Within PET-MAD-S 1.6 (machine-learned potential), CdMgZn2S4 [P-42m] is found to have a formation energy from the elements of -1.1 eV atom⁻¹.

GaInNAs [P3m1] was studied in rSCAN (remark: doubtful: it includes the strain energy of another functional's geometry), where its formation energy from the elements equals 0.1 eV atom⁻¹.

Within DFT-r2SCAN, ordered WS1.5Te0.5 [P3m1] (remark: doubtful: it includes the strain energy of another functional's geometry) is found to have a formation energy from the elements of -0.6 eV atom⁻¹.

Within DFT-PBEsol, TlPbI3 [Cmcm] is found to have a formation energy from the elements of -0.8 eV atom⁻¹.

As measured, HfCo2 (Fd-3m) has a formation enthalpy of -118.2 kJ/mol (298 K, direct synthesis calorimetry). Within DFT (LDA), HfCo2 [Fd-3m] is found to have a formation energy from the elements of -0.4 eV atom⁻¹.

ScTaRuFe [P4mm] was studied in DFT-PBEsol, where its formation energy from the elements equals -0.4 eV atom⁻¹.

Within rSCAN, ordered Al0.5Ga0.5Sb [P3m1] (remark: doubtful: it includes the strain energy of another functional's geometry) is found to have a formation energy from the elements of -0.3 eV atom⁻¹.

LiSbS3 [R3c] was studied in DFT-PBEsol, where its formation energy from the elements equals -0.4 eV atom⁻¹.

ZrNbCN [Pmm2] (4 + 4 superlattice) was studied in DFT-PBE, where its formation energy from the elements equals -1.1 eV atom⁻¹.

Within rVV10, ordered SnS0.5Se0.5 [Pmn2_1] is found to have a formation energy from the elements of -0.5 eV atom⁻¹.

ordered KCl0.5I0.25Br0.25 [P2/m] ((1,1) superlattice) was studied in MACE-MPA-0 (machine-learned potential), where its formation energy from the elements equals -1.9 eV atom⁻¹.

CdHgZn2S2Se2 [P3m1] (2 + 2 superlattice) was studied in DFT-r2SCAN, where its formation energy from the elements equals -0.7 eV atom⁻¹.

Within r²SCAN+D3(BJ)+SOC, a freestanding sheet of WSSe (remark: doubtful: it includes the strain energy of another functional's geometry) is found to have a formation energy from the elements of -0.7 eV atom⁻¹.

Within rSCAN, ordered Hf0.5Ti0.5PdCdZn [Pmm2] ((1,1) superlattice) (remark: doubtful: it includes the strain energy of another functional's geometry) is found to have a formation energy from the elements of -0.2 eV atom⁻¹.

Pb4C2SnGe [P3m1] (1 + 1 superlattice) was studied in DFT (LDA), where its formation energy from the elements equals 1.0 eV atom⁻¹.

Pt3SnPbTeS [R3m] ((1,1) superlattice) was studied in MACE-MPA-0 (machine-learned potential), where its formation energy from the elements equals -0.3 eV atom⁻¹.